Calculated properties

Experimentally, EuS (Fm-3m) has a saturation moment per atom of 3.5 μB (powder, SQUID magnetometry).
Q: What does HSE06+D3 give for rock-salt europium sulfide (No. 225)?
A: The magnetization M is 3.50 μ_B/atom.

Q: What does r2SCAN meta-GGA give for europium silicide (Eu2Si) (No. 62)?
A: The magnetization M is 4.67 μ_B/atom.

Task: estimate the r²SCAN+U result for AcBi3Fe4O12 (Pm).
Answer: magnetization M 0.00 μ_B/atom

Task: estimate the r²SCAN+rVV10 result for ThZr2I6 (P63/mcm).
Answer: magnetization M 0.00 μ_B/atom

Task: estimate the HSEsol result for chalcopyrite CdSiAs2 (I-42d).
Answer: magnetization M 0.00 μ_B/atom

Task: estimate the r²SCAN+U result for titanium vanadium chloride (TiVCl6) (No. 148).
Answer: magnetization M 0.38 μ_B/atom

Task: estimate the r²SCAN+D3 result for BaI5SbSr3 (No. 8).
Answer: magnetization M 0.00 μ_B/atom

Q: What does r2SCAN meta-GGA give for Li2CaHfO4 (I-4m2)?
A: The magnetization M is 0.00 μ_B/atom.

Task: estimate the r²SCAN+rVV10 result for Bi2Br3O4Tl3 (No. 123).
Answer: magnetization M 0.00 μ_B/atom

Q: What does r2SCAN meta-GGA give for the Ti-Be-Al compound Ti4Be4Al (No. 71)?
A: The magnetization M is 0.15 μ_B/atom.

Q: What does DFT (PBEsol) give for nickel vanadium sulfide (NiV4S8) (No. 12) (remark: the magnetic order is undecided)?
A: The magnetization M is 0.11 μ_B/atom.

Q: What does r2SCAN meta-GGA give for barium zinc gallium silicide (Ba3Zn2Ga3Si) (No. 187)?
A: The magnetization M is 0.00 μ_B/atom.

Task: estimate the r²SCAN+U result for Ra2FePdO6 (C2/m).
Answer: magnetization M 0.00 μ_B/atom

Q: What does DFT (PBE) give for the Cr-Au compound CrAu (No. 123)?
A: The magnetization M is 0.00 μ_B/atom.

Task: estimate the r2SCAN meta-GGA result for the Sr-Co-Pd compound SrCoPd4 (No. 65) (remark: the magnetic order is undecided).
Answer: magnetization M 0.48 μ_B/atom

Q: What does r2SCAN meta-GGA give for zinc metavanadate (No. 139)?
A: The magnetization M is 0.00 μ_B/atom.

Q: What does r2SCAN meta-GGA give for tetragonal magnesium metasilicate garnet?
A: The magnetization M is 0.00 μ_B/atom.

Task: estimate the r2SCAN meta-GGA result for nickel vanadium sulfide (Ni3V2S6) (No. 12).
Answer: magnetization M 0.18 μ_B/atom

Q: What does r2SCAN meta-GGA give for CsO6TaTe (No. 74)?
A: The magnetization M is 0.00 μ_B/atom.

Task: estimate the r²SCANh result for chromium(II) fluoride (No. 14).
Answer: magnetization M 1.33 μ_B/atom

Q: What does r²SCAN+U give for strontium cobalt oxide (Sr2Co2O5) (No. 125)?
A: The magnetization M is 0.00 μ_B/atom.

Q: What does DFT (PBE) give for SrRh (Pm-3m)?
A: The magnetization M is 0.00 μ_B/atom.

Q: What does r2SCAN meta-GGA give for potassium hafnium sulfide (K2HfS3) (No. 193)?
A: The magnetization M is 0.00 μ_B/atom.

Q: What does DFT (PBE) give for the Li-Pd compound LiPd3 (No. 221)?
A: The magnetization M is 0.00 μ_B/atom.